{"formula": "Mg4Ir10CoNiB4", "sg": "P4/m", "case": "ε_biax = -1.2% in the (001) plane", "xc": "GGA-PBEsol", "volume [Å³/atom]": 12.3}
{"formula": "Zr5CuSn3", "sg": "P63/mcm", "case": "-1.5% uniaxial strain along [0001]", "xc": "GGA-PBEsol", "volume [Å³/atom]": 20.3}
{"formula": "delta-HfN", "xc": "GGA-PBEsol", "volume [Å³/atom]": 11.4, "measured": "volume 11.53 Å³/atom (diffraction)"}
{"formula": "AgSbO3", "sg": "Fd-3m", "xc": "GGA-PBE", "volume [Å³/atom]": 14.2, "measured": "volume 13.44 Å³/atom (298 K, diffraction)"}
{"formula": "cubic perovskite LaAlO3", "xc": "AM05", "volume [Å³/atom]": 10.7, "measured": "volume 11.08 Å³/atom (diffraction)"}
{"formula": "Ge3Si5", "sg": "C2/c", "xc": "GGA-PBE", "volume [Å³/atom]": 21.7}
{"formula": "Ca3PI3", "sg": "Pm-3m", "xc": "GGA-PBE", "volume [Å³/atom]": 34.1, "measured": "Ca3PI3 (I4132): volume 33.35 Å³/atom (diffraction)"}
{"formula": "Sn2SSe", "sg": "Pmm2", "case": "ε_biax = +1% in the (001) plane", "xc": "r²SCAN+SOC", "volume [Å³/atom]": 26.6}